First-principles data

## RuNiCuAl<sub>2</sub> in I4mm, No. 107
DFT-r2SCAN results
c-axis resistivity scaling figure of merit (ρ<sub>0λ</sub>): 14.30 10⁻¹⁶ Ω m²

## C15 NbCr<sub>2</sub>, +1.5% biaxial strain parallel to (001), zero out-of-plane strain
DFT-r2SCAN results
average nearest-neighbour interatomic distance: 2.600 Å
shortest bond length from Cr to its first coordination sphere: 2.463 Å
maximum first-shell bond length around chromium: 2.481 Å

## AgAlTeSe in Pm, No. 6
DFT-PBEsol results
cell volume per atom: 27.1 Å³ per atom

## Sc3Ga2N5 in C2/m
DFT-HSE06 results
computed bandgap: 2.19 eV

## TiZr<sub>2</sub>Pt in Ama2, No. 40
r²SCAN+SOC results
mean density of states in a window of roughly ±0.2 eV centred on E<sub>F</sub>: 1.096 states/eV per atom

## SmBi2O4Br in P4/mmm
DFT-HSE06 results
cell volume per atom: 17.8 Å³ per atom
experimental value: volume 17.56 Å³/atom (diffraction)

## CaNbNO<sub>2</sub> in P4mm, No. 99
DD-r²SCANH results
computed E<sub>g</sub> (direct): 3.915 eV

## Ag<sub>2</sub>HgSnSTe<sub>3</sub> in Cm, No. 8
DFT-HSE06 results
computed bandgap: 0.42 eV